Simulation summary

| Compound | Space group | Case | experiment | Functional | Remark | Result |
|---|---|---|---|---|---|---|
| Ag2Al2SO3 | Pc | - | - | DFT-LDA | - | energy of mixing from AgAlO2 and AgAlS2 in the Pna21 structure -2.021 meV/atom |
| Mn4HgSeTe4 | I-4 | - | - | MACE-MPA-0 (machine-learned potential) | not the ground state | shear modulus (Hill average) 13.41 GPa; Young's modulus (Hill average) 36.25 GPa; elastic constant C11 56.23 GPa; elastic constant C12 30.93 GPa; elastic constant C13 35.18 GPa; elastic constant C33 51.21 GPa |
| CuGa5O8 | F-43m | - | - | DFT-LDA | doubtful: it includes the strain energy of another functional's geometry | energy of formation -1.9 eV/atom |
| HfPbO4 | I4_1md | - | - | SCAN+rVV10 | - | volume 13 Å³/atom |
| SrSnO3 | Cmcm | -0.8% uniaxial strain along [100] | unstrained SrSnO3 (Pnma): volume 13.07 Å³/atom (diffraction) | DFT (PBEsol) | - | volume 13 Å³/atom |
| Ru2Ni | P-3m1 | - | - | DFT (PBEsol) | - | theoretical band gap 0.0 eV |
| W3Mo5 | P4mm | - | - | PET-MAD-S 1.6 (machine-learned potential) | without LO-TO splitting | top optical phonon 229 cm-1 |
| Sn2SO2 | Cm | - | - | GW (G₀W₀@HSE06) | - | theoretical band gap 2.7 eV |